Computed values

Within PET-OMAD-S (machine-learned potential), Ga5AsSb4 (R3m) is found to have a bulk modulus of 51 GPa.
Within OFR2, B2 AuMg (Pm-3m, no. 221) is found to have an atomic volume of 17 Å³ per atom. When AuMg (Pm-3m) is measured, the volume is 17.48 Å³/atom (diffraction).
Within DFT (r2SCAN), P1 Sc2 Se1 (P4/mmm, no. 123) is found to have a DOS near E_F (about ±0.2 eV) of 0.372 states/eV per atom, an average Fermi velocity of 6.606 10⁵ m/s, a G_VRH of 65.86 GPa, a Young's modulus (Voigt–Reuss–Hill average) of 161.2 GPa, an elastic stiffness coefficient c11 of 179.4 GPa and an elastic stiffness coefficient c12 of 80.52 GPa.
Within DFT-PBEsol, Al5Ge (Cmmm) is found to have an atomic volume of 16 Å³ per atom.
Within DFT-PBEsol, Mg1 Sc2 Zn1 (Fm-3m, no. 225) is found to have a DOS near E_F (about ±0.2 eV) of 1.029 states/eV per atom, an average Fermi velocity of 2.454 10⁵ m/s, a G_VRH of 38.47 GPa, a Young's modulus (Voigt–Reuss–Hill average) of 96.22 GPa, an elastic stiffness coefficient c11 of 88.63 GPa and an elastic stiffness coefficient c12 of 52.11 GPa.
beta-silver cadmium iodide (I-42m, no. 121) (under biaxial strain of +1.2% in the (100) plane) was studied in DFT-PBEsol, where its atomic volume equals 36 Å³ per atom.
Within RPA@r2SCAN, Co1 Ru1 Ta1 Zn1 (F-43m, no. 216) is found to have a ΔE_f of -0.3 eV atom⁻¹.
Within HISS, Cd4SnSiO8 (P2/m) is found to have a bulk modulus of 176 GPa.
Cs2TiF4Cl2 (C2/m) (+1.6% biaxial strain in the (001) plane) was studied in DFT-PBEsol, where its theoretical VBM–CBM gap equals 3.4 eV.
Within PBEsol+DMFT, As1 Ni1 Rh1 (F-43m, no. 216) is found to have a largest local d moment surviving at long times in the paramagnet of 0.078 μB, a largest instantaneous d-shell magnetic moment of 1.196 μB and a mass enhancement m*/m of 1.231.
Ag1 Cl6 Ta1 (R-3, no. 148) (at p = 1 GPa) was studied in LAK, where its atomic volume equals 24 Å³ per atom.
A15 Ti3Pd was studied in MACE-MPA-0 (machine-learned potential), where its atomic volume equals 16 Å³ per atom.
Cs2KRbPt2C4 (Cm) (-3% biaxial strain in the (010) plane, other dimensions held) was studied in DFT-PBEsol, where its theoretical minimum direct band gap equals 0.987 eV.
Al1 Au1 Sc1 Zn1 (F-43m, no. 216) was studied in SCAN, where its atomic volume equals 17 Å³ per atom.
hexagonal Mn3Sn was studied in DFT (r2SCAN), where its magnetization M equals 2.8 μB per atom.
Within DFT-PBEsol, Ag3 Al1 Sn2 Sr6 (C2, no. 5) (ε_[001] = +2%, uniaxial) is found to have a DOS near E_F (about ±0.4 eV) of 0.744 states/eV per atom, an E_strain of 1.462 meV per atom and a uniaxial tensile stress (negative in compression) of 0.574 GPa.
C40 chromium disilicide (-1.5% equibiaxial strain in (0001), other strain components zero) was studied in DFT (LDA), where its E_strain equals 8.956 meV per atom and its mean biaxial stress (tension positive) equals -8.676 GPa.
Rb1 Se1 (P-6m2, no. 187) was studied in PBEsol+D3(BJ), where its atomic volume equals 34 Å³ per atom.
Cd3 Pt2 Sr1 (P6/mmm, no. 191) was studied in DFT (LDA), where its theoretical VBM–CBM gap equals 0.0 eV.
MnFeAl2 (P4/mmm) was studied in DFT (r2SCAN) (remark: doubtful: it relaxed to a cell whose proportions differ from the given one's by over 8%; without LO-TO splitting), where its top zone-centre optical mode equals 345 cm-1.
Al2 Ga4 N3 P3 (P3m1, no. 156) was studied in DFT (r2SCAN) (remark: without LO-TO splitting), where its top zone-centre optical mode equals 731 cm-1.
Fr2ZnF5 (P4/mmm) was studied in DFT-PBEsol, where its elastic stiffness coefficient c44 equals 13.86 GPa, its isotropic Poisson ratio (VRH) equals 0.286, its longitudinal sound speed in the polycrystalline material equals 2.589 km/s, its polycrystalline transverse sound velocity equals 1.418 km/s and its Debye temperature Θ_D from the average sound velocity equals 167.4 K.
Within vdW-DF-C09, BaPdO3 (Pm-3m) is found to have a DOS near E_F (about ±0.2 eV) of 1.137 states/eV per atom and a total energy with respect to the P63mc structure of 125.7 meV per atom.
IrC (P63/mmc) (on the lattice of IrB) was studied in WC (remark: doubtful), where its average Fermi velocity equals 3.335 10⁵ m/s.
Hg2 Mg1 Sn1 Te4 (I-4, no. 82) was studied in DD-RSH-CAM+SOC, where its theoretical minimum direct band gap equals 1.526 eV.
Cd2 Mg3 Te6 Zn1 (P1, no. 1) was studied in DFT (r2SCAN), where its longitudinal sound speed in the polycrystalline material equals 3.582 km/s, its polycrystalline transverse sound velocity equals 1.792 km/s and its Debye temperature Θ_D from the average sound velocity equals 186.0 K.
Within optPBE-vdW, Ag2 Hg1 S2 Se2 Sn1 (Fmm2, no. 42) is found to have a ΔE_f of -0.2 eV atom⁻¹.
ZrSi2CGe2 (Imm2) (-1.5% biaxial strain in the (100) plane) was studied in DFT-PBEsol (remark: doubtful), where its E_strain equals 6.465 meV per atom.
As2 Au1 In3 Te2 (P-4m2, no. 115) (at p = 8 GPa) was studied in hybrid DFT (HSE06), where its theoretical VBM–CBM gap equals 0.3 eV.
Within CHGNet 0.3.0+D3(BJ) (machine-learned potential), aluminum chloride (R-3, no. 148) is found to have a lowest ω_opt(Γ) (< 0 if imaginary) of 98.14 cm-1.
Al2 N1 P1 (P-4m2, no. 115) was studied in DFT (LDA), where its atomic volume equals 15 Å³ per atom.
epsilon1-copper germanide was studied in DFT (r2SCAN), where its length of lattice vector a equals 4.177 angstrom, its unit cell dimension b equals 5.243 angstrom, its lattice parameter c equals 4.522 angstrom, its mass density equals 8.830 g cm⁻³, its ⟨d_NN⟩ equals 2.569 angstrom and its smallest first-neighbour distance of germanium equals 2.566 angstrom. As measured, Cu3Ge (Pmmn) has a = 4.2 Å (on the paper's own axes).